Calculated properties

Within PW91, ordered Hf0.5Zr0.5O2 (P-4m2, tetragonal) is found to have a calculated band gap of 4.10 eV. B4Sb3P (P-43m, cubic) was studied in HSE03, where its calculated band gap equals 1.23 eV. Fe3Ni4Hg (Pmmm) was studied in vdW-DF-cx, where its calculated band gap equals 0.00 eV. rock-salt LiBr (Fm-3m, cubic) was studied in DFT (PBE), where its calculated band gap equals 4.93 eV. In experiments on it, the band gap is 7.6 eV (rock salt, mostly low-temperature values). Within HSE06@PBE, Ga6In2Se5S3 (P3m1, trigonal) (at 1.5 GPa) is found to have a calculated band gap of 1.50 eV. GeSi3 (R3m) was studied in HSEsol, where its calculated band gap equals 1.00 eV. Ag2Mg (Fd-3m, cubic) was studied in rVV10, where its calculated band gap equals 0.00 eV. ZnCa3Se4 (Pm-3m, cubic) was studied in hybrid DFT (HSE06), where its calculated band gap equals 0.00 eV. Within DFT (PBE), NbTaLi2O6 (R3, rhombohedral) is found to have a calculated band gap of 4.14 eV. Within DFT (PBE), Ti2SrBaO6 (P4/mmm, tetragonal) (P4/mmm order with 33% unlike pairs) is found to have a calculated band gap of 1.83 eV. When Ti2SrBaO6 (alloy, Pm-3m) is measured, the band gap is 3.46 eV (film, optical absorption edge). Within optB88-vdW, TaAlN2O (Fmmm, orthorhombic) is found to have a calculated band gap of 0.00 eV. TiO2 (P3221, trigonal) (+1.6% biaxial strain in the (0001) plane) was studied in rev-vdW-DF2, where its calculated band gap equals 3.29 eV. As measured, unstrained TiO2 (phase not stated) has a band gap of 3.2 eV (pure).